Simulation summary

## 1T-SnS2, +1.5% shear strain between [11-20] and [1-100]
PBE+D3(BJ) results
lowest optical phonon at the zone centre (negative if imaginary): 195.7 cm⁻¹
mean electronic relative permittivity: 8.062
long-wavelength refractive index (mean over directions): 2.839
measured: unstrained SnS2 (P-3m1): electronic permittivity = 7.6 (in the basal plane), refractive index = 2.16 (along c)

## AlB2-type MgB2 (P6/mmm, no. 191)
DFT (PBE) results
lattice constant a: 3.076 Å
lattice constant c: 3.514 Å
density: 2.649 g/cm³
mean distance to the nearest neighbour: 2.017 Å
shortest distance from Mg to its first shell of neighbours: 2.498 Å
longest distance from Mg to its first shell of neighbours: 2.498 Å
measured: a = 3.086, c = 3.521 Å (hexagonal), density = 2.62 g/cm³ (AlB2 type, powder, directly measured)